Computed values

## Cu2MnSiS4 (I-42m)
HSE06 results
electron band mass: 3.31 m₀

## MoCoNi2 (I4/mmm), (100) surface plane, 3.5 Å slab
LDA results
vacuum work function: 4.9 eV

## hexagonal perovskite Ba5Ta4O15, Hf incorporated on the Ta sublattice (3-fold site), 1 of 4 replaced
LDA results
calculated width of the largest electronic gap close to EF: 2.736 eV
calculated electronic gap between occupied and empty levels: 0.000 eV
experiment: undoped Ba5Ta4O15 (P-3m1): band gap 3.98 eV (powder, UV-vis diffuse reflectance)

## Ba2SrFe2SnO9 (P-3m1)
MACE-MPA-0 (machine-learned potential) results
average volume per atom: 13 Å^3/atom